Ca1 Cu1 Sn1 (P4/nmm) by HSE06 hybrid DFT => average volume per atom 23.7 Å³ per atom
Ta5Pt (Cmmm) by r²SCAN+rVV10 => average volume per atom 17.2 Å³ per atom
Al1 N1 Sc2 Ti1 (P4/mmm) by MS2 => average volume per atom 16.0 Å³ per atom
Nb1 P1 S1 (Immm) by DFT (PBEsol) => average volume per atom 15.8 Å³ per atom [lab value: volume 16.08 Å³/atom (diffraction)]